DFT results

| formula | symmetry | system | method | remark | formation energy per atom [eV per atom] | measured |
|---|---|---|---|---|---|---|
| LaAlY<sub>2</sub>Ag<sub>4</sub> | P4/nmm, tetragonal | SL with (m, n) = (2, 2) | GGA-PBEsol | - | -0.27 | - |
| silver indium sulfide | R3m, rhombohedral | - | GGA-PBEsol | - | -0.35 | - |
| BaSrCoGe | Pm | 2 + 2 superlattice | HSE | doubtful: it includes the strain energy of another functional's geometry | 0.00 | - |
| Rh<sub>10</sub>SnPb | Cmmm, orthorhombic | SL with (m, n) = (2, 2) | PET-OMat-S (machine-learned potential) | - | -0.04 | - |
| Mg4Ta2Pd3Pt3 | Pmma | 2 + 2 superlattice | DFT-LDA | doubtful: it includes the strain energy of another functional's geometry | -0.68 | - |
| Hf2Nb2C2SeS | P3m1 | 2 + 2 superlattice | PET-OMAD-S (machine-learned potential) | - | -1.10 | - |
| HfZrCu2SnSiP2 | Pmm2 | 1 + 1 superlattice | PET-MAD-S 1.6 (machine-learned potential) | - | -0.62 | - |
| Nb<sub>4</sub>Pt | R-3m, rhombohedral | - | OFR2 | doubtful: it includes the strain energy of another functional's geometry | -0.21 | - |
| ZrV<sub>2</sub>Mn | P4/mmm, tetragonal | - | MACE-MPA-0 (machine-learned potential) | - | -0.02 | - |
| CaPbTl2Se2Br2 | R3m | 1 + 1 superlattice | rev-vdW-DF2 | - | -1.14 | - |
| IrGe | Pnma, orthorhombic | - | GGA-PBEsol | - | -0.34 | formation enthalpy -66.21 kJ/mol (direct synthesis calorimetry) |
| CsPbAs | R3m, rhombohedral | - | RPA@r²SCAN | - | -0.41 | - |